{"formula": "La3CuGeSe7", "sg": "P63, no. 173", "xc": "revPBE+D3", "formation energy [eV per atom]": -1.44}
{"formula": "Nb", "sg": "Im-3m", "xc": "RPBE", "longitudinal speed of sound [km/s]": 4.90, "transverse speed of sound [km/s]": 1.81, "Debye temperature [K]": 226, "expt.": "longitudinal speed of sound 4.986 km/s (298 K, quasi-isotropic), transverse speed of sound 2092 m/s (293 K), Debye temperature 275 K (bcc, 298 K)"}
{"formula": "BaTi4O9", "sg": "Pmmn", "xc": "BLYP", "static dielectric constant": 74.3, "expt.": "static permittivity 36.9 (polycrystal, microwave dielectric measurement)"}
{"formula": "CaTi2O4-type magnesium chromite", "xc": "vdW-DF2", "theoretical band gap [eV]": 1.33, "expt.": "MgCr2O4 (Fd-3m): band gap 2.98 eV (nanostructure)"}